DFT results

formula	symmetry	case	method	remark	volume [Å^3/atom]	expt.
Nb2O3Se	P3m1	(0001) plane strained biaxially by +1.5%	PBE+D3(BJ)	-	14	-
CaZnW2O8	P2	-	DFT (PBE)	-	13	-
ordered CdS0.2Te0.8	I4/mmm	pressure: 1.5 GPa	DFT (PBE)	-	27	-
NaZnCO3F	P-6m2	-	SevenNet-l3i5 (machine-learned potential)	-	12	-
InLi2F3	Immm	pressure: 4.5 GPa	DFT (PBEsol)	-	11	-
NbWO5	I4mm	pressure: 4 GPa	DFT (PBE)	-	18	-
Hf4SSe7	Cm	-2.4% biaxial strain in the (100) plane	MACE-MPA-0+D3(BJ) (machine-learned potential)	-	23	-
CoCl3	P3212	-	rVV10	doubtful: the cells may differ in a second way, such as a distortion that only some of them made, so their differences needn't come from the stated change	21	-
HfSnS4	P2/m	-	r2SCAN+rVV10	-	23	-
Cd2AsI	P3m1	-	SevenNet-0 (machine-learned potential)	-	36	-
Sc2YAlSb4	Pmmm	pressure: 5 GPa	MACE-MPA-0 (machine-learned potential)	-	25	-
Na3Bi2	C2/c	-	DFT (PBE)	-	31	-
PdNi2	Immm	-0.75% strain applied along the [001] axis	DFT (PBE)	-	12	-
VMoP2	P-6m2	-	MACE-MPA-0 (machine-learned potential)	-	14	-
ordered In0.5Ga0.5Sb	P3m1	-	PET-OMat-S (machine-learned potential)	-	33	-
MgZn2S2Se	P3m1	(0001) plane strained biaxially by -1.5%	vdW-DF-C09	-	22	-
Sr2TiRuO6	I4/m	+1% biaxial strain in the (100) plane	DFT (PBE)	-	12	-
Al2ScN3	P3m1	+4.5% strain applied along the [1-100] axis	PET-MAD-S 1.6 (machine-learned potential)	-	12	-
WMoCo6	P-6m2	at 20 GPa	EAM (force field)	-	11	-
Bi3V3N8	Pm	-	SevenNet-0 (machine-learned potential)	doubtful: it relaxed to a cell whose proportions differ from the given one's by over 8%	17	-
Ag3SBr	R3	-	DFT (PBEsol)	-	21	-
WC-type MoN	P-6m2	-	rev-vdW-DF2	-	10	MoN (P63mc): volume 10.01 Å³/atom (diffraction)
SbAlO3	R3m	-	MACE-MPA-0 (machine-learned potential)	-	12	-
ordered Ga0.5Al0.5N	P3m1	(0001) plane strained biaxially by -3.6%	PET-OMat-S (machine-learned potential)	-	11	-
Y2InGaO6	P-6m2	-2% strain applied along the [1-100] axis	PET-OMat-S+D3(BJ) (machine-learned potential)	-	13	-
RuCoNi2B4	Pm	-	SevenNet-l3i5 (machine-learned potential)	-	9	-
LaTaSe4	Cmc21	pressure: 0.5 GPa	PET-OMat-S (machine-learned potential)	-	26	-
ScAs	Fm-3m	pressure: 16 GPa	DFT (PBEsol)	-	17	-
ordered W0.5Mo0.5	Cmmm	(010) plane strained biaxially by -1.5%	PET-OMAD-S (machine-learned potential)	-	15	-
ZrGeO4	Pmn21	-	MACE-MPA-0+D3(BJ) (machine-learned potential)	-	11	ZrGeO4 (I41/a): volume 10.41 Å³/atom (diffraction)
Zr3NbMo2N6	Cm	(010) plane strained biaxially by -1%	DFT (PBEsol)	-	11	-
K2TaNbO6	P4/mmm	-	SevenNet-0 (machine-learned potential)	-	13	-